Ga1 S3 Sc1 (space group P3m1), pressure: 1 GPa | GW (G0W0 from PBEsol) | calculated lowest direct band-gap energy E$_{dir}$: 2.473 eV
silver niobate (space group R$\bar{3}$) | GGA-PBEsol | atomic volume: 13 Å³/atom [experimental value: AgNbO3 (Pbcm): volume = 12.15 Å³/atom (292 K, diffraction)]